Calculated properties

Within r2SCAN, MAX-phase GaTi₂N is found to have an atomic volume of 13 Å³ per atom.
Within r2SCAN+rVV10, Sn₂MnSr₂O₈ (C2/m) is found to have an atomic volume of 14 Å³ per atom.
Within r2SCAN+rVV10, V₂CuTe₄ (C2/m) is found to have an atomic volume of 23 Å³ per atom.
Within r2SCAN, Ga₄Nb₂Dy (I4/mmm) is found to have an atomic volume of 18 Å³ per atom.
Within r2SCAN, Ta6Nb3Mo (P21/m) is found to have an atomic volume of 18 Å³ per atom.
Within r2SCAN, ZnCdGe₂Sb₄ (I4̄) is found to have an atomic volume of 30 Å³ per atom.
Within r2SCAN+U, Co₂LaSr₃O₈ (Amm2) is found to have an atomic volume of 13 Å³ per atom.
Within HSE06, NdVO3 (Pnma) is found to have an atomic volume of 12 Å³ per atom. Experiment gives NdVO3 (Pm-3m) a volume of 11.77 Å³/atom (diffraction).